compound & space group & case & measured & theory & theoretical band gap [eV] \\
\hline
trigonal magnesium cadmium zinc sulfide MgCdZn$_2$S$_4$ & P3m1 & - & - & HSE06@PBE & 2.7 \\
monoclinic hafnium zirconium oxide HfZrO$_4$ & P2$_1$/c & - & - & PBE & 3.8 \\
tetragonal potassium indium telluride KInTe$_2$(101) & I4/mcm & 11.3 Å film & - & PBE & 1.3 \\
cubic niobium iron antimonide NbFeSb & F$\bar{4}$3m & - & band gap 0.51 eV (at an unstated temperature, from high-temperature transport measurements) & r²SCAN & 0.7 \\
cubic aluminum antimonide AlSb(110) & F$\bar{4}$3m & 11.0 Å film & bulk AlSb (F-43m): band gap 1.63 eV (300 K) & HSE06@PBE & 1.2 \\
HfSTe & - & 2D sheet & - & AM05 & 0.0 \\
orthorhombic tungsten molybdenum oxide WMoO$_6$ & Cmm2 & - & - & HSE06 & 2.2 \\
alpha-cristobalite SiO$_2$(001) & - & 6.9 Å film & bulk SiO2 (quartz, P3121): band gap 9.0 eV (approximate) & HSE06@PBE & 5.5 \\
tetragonal TaWCo$_6$ intermetallic & P4/mmm & - & - & PW91 & 0.0 \\
Ga3AlN4 & P3m1 & (11-20) surface, 6.4 Å film & Al0.25Ga0.75N (alloy): optical gap 4.2 eV (film, nanostructure, 10 K, approximate absorption edge, waveguide layer in GaN quantum dot heterostructure, photoluminescence excitation) & HSE06@PBE & 3.2 \\
monoclinic tantalum vanadium oxide TaVO$_5$ & P2/m & - & - & revPBE & 0.9 \\
rhombohedral BiSbSe$_2$Te & R3m & 2D sheet, 3 layers & bulk BiSbSe2Te (phase not stated): band gap 0.3 eV (single crystal, approximate, bulk gap of topological insulator) & PBE+D3 & 0.5 \\